| Compound | Space group | Case | measured | Functional | Remark | Atomic volume [Å3/atom] |
|---|---|---|---|---|---|---|
| hexagonal intermetallic WCo5 | P-62m, no. 189 | - | - | EAM (force field) | - | 11.9 |
| SiGe | Imm2 | -1.6% biaxial strain in the (001) plane | - | DFT-LDA | - | 21.7 |
| InAl2BSb4 | R3m | - | - | MACE-MPA-0 (machine-learned potential) | - | 28.5 |
| rhombohedral intermetallic Mg4RhPd2Au | R-3m, no. 166 | +2% axial strain in the [0001] direction | - | GGA-PBEsol | - | 15.8 |
| trigonal magnesium cadmium zinc telluride (MgCdZn2Te4) | P3m1, no. 156 | - | - | r2SCAN+D3(BJ) | - | 30.9 |
| trigonal Ca2H3Br | P-3m1, no. 164 | - | - | BEEF-vdW | - | 15.7 |
| InGaN2 | P-4m2 | +1% biaxial strain in the (100) plane | - | r²SCAN | - | 13.6 |
| tetragonal yttrium manganese germanide (YMn2Ge2) | I4/mmm, no. 139 | - | - | r²SCAN | doubtful | 18.4 |
| tetragonal intermetallic AlPt | P4/mmm, no. 123 | - | - | HSE | - | 14.4 |
| orthorhombic In2GaAsBi2 | Imm2, no. 44 | - | - | GGA-PBEsol | - | 32.3 |
| TaN | P-62m | at 6 GPa | TaN (P-62m) at ambient pressure: volume = 11.34 Å³/atom (diffraction) | GGA-PBEsol | - | 11.0 |
| AgCuCl6 | R-3 | - | - | HSE | - | 23.2 |